DFT results

DFT (PBE) gives cubic SrVO3 (Pm-3m) (spins alternating (001) planes) a density of states within about 0.4 eV of the Fermi level of 0.339 states/eV per atom.

DFT (PBE) predicts that ordered Hf0.5Zr0.5MoN2 (P-6m2) (under biaxial strain of -2% in the (0001) plane) has a density of states within about 0.4 eV of the Fermi level of 0.259 states/eV per atom, an energy relative to the unstrained cell of 16.75 meV/atom and a mean in-plane stress, positive in tension of -12.48 GPa.

r2SCAN meta-GGA gives Ti5MoAl10 (P4mm) a density of states within about 0.4 eV of the Fermi level of 0.452 states/eV per atom.

DFT (PBE) gives Co3S4 (cobalt(II,III) sulfide) (Fd-3m) (under biaxial strain of +1.5% in the (001) plane) a density of states within about 0.4 eV of the Fermi level of 0.688 states/eV per atom, an energy relative to the unstrained cell of 3.619 meV/atom and a mean in-plane stress, positive in tension of 2.751 GPa.

DFT (PBE) predicts that VNbO4 (Pmmm) (spins ferromagnetic) has a density of states within about 0.4 eV of the Fermi level of 0.521 states/eV per atom, a spin polarisation near the Fermi level of 68.54 % and a largest spin moment on one atom of 1.565 μB.

In experiments on unstrained MnP (Pnma), the ordered moment is 1.3 μB (for Mn). revPBE predicts that MnP (manganese monophosphide) (Pnma) (using the MnAs cell parameters) (remark: doubtful) has a density of states within about 0.4 eV of the Fermi level of 0.555 states/eV per atom, a spin polarisation near the Fermi level of 1.62 % and a largest spin moment on one atom of 3.537 μB.

DFT (PBEsol) predicts that Ni4GeSi3 (P21) (-4.5% biaxial strain in the (001) plane, other dimensions held) has a density of states within about 0.4 eV of the Fermi level of 0.242 states/eV per atom and a mean in-plane stress, positive in tension of -19.77 GPa.

r²SCAN+rVV10+SOC predicts that Ta5B6 (Cmmm) has a density of states within about 0.4 eV of the Fermi level of 0.239 states/eV per atom.

DFT (PBE) gives MnFe2Pd9 (P4/mmm) a density of states within about 0.4 eV of the Fermi level of 0.867 states/eV per atom, a spin polarisation near the Fermi level of -32.50 % and a largest spin moment on one atom of 3.828 μB.

vdW-DF2 predicts that ZrTaNb4N6 (C2/m) (under biaxial strain of -1% in the (100) plane) has a density of states within about 0.4 eV of the Fermi level of 0.326 states/eV per atom.

DFT (PBEsol) gives HfWV2S8 (P2/m) a density of states within about 0.4 eV of the Fermi level of 0.649 states/eV per atom.

vdW-DF2 predicts that Co2Ge (Pnma) (+1% biaxial strain in the (010) plane) has a density of states within about 0.4 eV of the Fermi level of 0.999 states/eV per atom, a spin polarisation near the Fermi level of -26.18 % and a largest spin moment on one atom of 0.668 μB.

r2SCAN meta-GGA predicts that InGaSbAs (Cm) has a density of states within about 0.4 eV of the Fermi level of 0.057 states/eV per atom.

optB88-vdW predicts that MnFe2Pd3Ni6 (Pmm2) (under biaxial strain of +2.4% in the (001) plane) has a density of states within about 0.4 eV of the Fermi level of 0.879 states/eV per atom, a spin polarisation near the Fermi level of -45.87 % and a largest spin moment on one atom of 3.513 μB.

DFT (PBEsol) predicts that SeMoO6 (P6/mmm) (using the WMoO6 cell parameters) (remark: doubtful) has a density of states within about 0.4 eV of the Fermi level of 0.352 states/eV per atom.

DFT-LDA predicts that RbAg4In6 (P-6m2) (at 8 GPa) has a density of states within about 0.4 eV of the Fermi level of 0.302 states/eV per atom.

DFT (PBE) predicts that ordered Zr0.375Ti0.625Si (Pmm2) has a density of states within about 0.4 eV of the Fermi level of 0.590 states/eV per atom.

LAK gives Pd2PSb2Br (P21) a density of states within about 0.4 eV of the Fermi level of 0.298 states/eV per atom.

DFT (PBEsol) gives Ba2Mn2Sb2O (P63/mmc) (+1% biaxial strain in the (0001) plane) a density of states within about 0.4 eV of the Fermi level of 0.472 states/eV per atom, a spin polarisation near the Fermi level of -44.19 %, a largest spin moment on one atom of 4.065 μB, an energy relative to the unstrained cell of 1.529 meV/atom and a mean in-plane stress, positive in tension of 1.007 GPa.

AM05 gives Ta2NbWO8 (C2/m) (under biaxial strain of +1.2% in the (001) plane) a density of states within about 0.4 eV of the Fermi level of 0.476 states/eV per atom.

DFT (PBE) predicts that NbNi9In2 (P4/mmm) (using the NbNi9Al2 cell parameters) (remark: doubtful) has a density of states within about 0.4 eV of the Fermi level of 0.497 states/eV per atom.

DFT (PBEsol) predicts that W5Mo2N7 (P-6m2) has a density of states within about 0.4 eV of the Fermi level of 0.520 states/eV per atom.

DFT-LDA gives BaScIr6Si4 (P6/mmm) (remark: doubtful) a density of states within about 0.4 eV of the Fermi level of 0.337 states/eV per atom.

DFT (PBEsol) gives Sr2RuSnO6 (P4/mcc) a density of states within about 0.4 eV of the Fermi level of 0.341 states/eV per atom, a spin polarisation near the Fermi level of -49.74 %, a largest spin moment on one atom of 1.357 μB and an energy relative to the I4/m order of -8.566 meV/atom.